DFT results

With r²SCAN, we obtain for rhombohedral Ga12Al11ReN24 [R3] a density of 5.21 g/cm³, an energy above competing phases of 95 meV/atom and a cohesive energy of 5.07 eV/atom.
Calculations on orthorhombic AgHgRu2O7 [Imma] with r²SCAN yield a bulk modulus of 177 GPa.
Calculations on orthorhombic KSr2CuO3 [Pmma] with r²SCAN yield a shear modulus of 39 GPa and a Young's modulus of 98 GPa.
With r²SCAN, we obtain for the (211) surface of Os3Ge3As4 [Im-3m] (remark: on (211), next to Os) an energy of H2's fragments side by side in r2SCAN of -0.76 eV.
With r²SCAN, we obtain for the (101) surface plane of orthorhombic K3NbO3(O2) [Pnma] a surface energy of 0.37 J/m2.
With HSE06, we obtain for orthorhombic CsCdScSeS2 [Cmc2_1] a calculated band gap of 3.06 eV.
Calculations on Lu2CrO6 [P212121] with r²SCAN yield a density of 7.83 g/cm³, an energy above competing phases of 117 meV/atom and a cohesive energy of 6.09 eV/atom.
With r²SCAN+rVV10, we obtain for cubic LiPdCuSn [F-43m] a density of 8.21 g/cm³, an energy above competing phases of 50 meV/atom, a cohesive energy of 3.80 eV/atom and a states at Fermi level of 0.30 per eV per atom.
With r²SCAN, we obtain for orthorhombic NbPtAl [Cmcm] a calculated band gap of 0.00 eV.
With an estimate of Ce³⁺'s light (PBEsol ΔSCF and a learned potential's force constants, scaled to measurement), we obtain for monoclinic Li4Sr2CaSi2N6 [Cm] (site: Sr) an estimated energy of Ce³⁺'s 5d-4f emission of 1.96 eV.
With RPA on RPBE's orbitals, for r²SCAN+rVV10's lowest face, we obtain for Sc2TeS [R3m] a surface energy by the RPA of 0.87 J/m².
Calculations on cubic ordered GaSb0.75As0.25 [P-43m] with HSE06 yield a calculated least direct gap of 0.71 eV. Measurements on GaSb0.75As0.25 (alloy, F-43m) find a band gap of 0.68 eV (polycrystal, 300 K, optical).
With r²SCAN, we obtain for monoclinic Sb2O5 (antimony pentoxide) [C2/c] (element: O) an energy of a vacancy of O in a face of 1.52 eV.
Calculations on substitutional In on the Cd site (In_Cd) in tetragonal LiCd2GaTe4 [I-4] with the study of a defect (r²SCAN, against HSE06's band edges, with one trapped carrier's self-interaction removed) yield a defect's formation energy in mid-gap, under the growth that favours it of 0.14 eV.
With r²SCAN, we obtain for monoclinic ScTa5O14 [C2] a net moment of 0.00 μB/atom.
Calculations on orthorhombic Ca6AlSi2 [Pnma] with r²SCAN yield a shear modulus of 20 GPa and a Young's modulus of 50 GPa.
With HSE06, we obtain for ε-molybdenum trioxide a calculated band gap of 3.06 eV. Experiment gives MoO3 (Pnma) a band gap of 2.9 eV (direct).
With r²SCAN, we obtain for cubic LiMnPtSn [F-43m] (elements: metals) an energy of the cheapest swap of two unlike atoms of 0.64 eV.
With HSEsol, we obtain for triclinic Mg8InTe6Se3 [P1] a calculated band gap with spin-orbit coupling of 1.30 eV and an energy above competing phases of 67 meV/atom.
With r²SCAN, we obtain for Ba2La3Al2O9 [I4/mmm] a net moment of 0.00 μB/atom.
Calculations on tetragonal Ba5O4 [I4/m] with r²SCAN yield a bulk modulus of 50 GPa.
With r²SCAN+rVV10, we obtain for trigonal ordered Mg0.5Cd1.5Sb4SiBr8(0001) surface [P-3m1] an ionization energy of 4.42 eV.
With PBEsol, we obtain for hexagonal Sc2InN [P6_3/mmc] a bulk modulus of 108 GPa.
Calculations on monoclinic ZnGaAlGeN4(001) surface [P2_1] with r²SCAN yield a surface energy of 1.84 J/m2.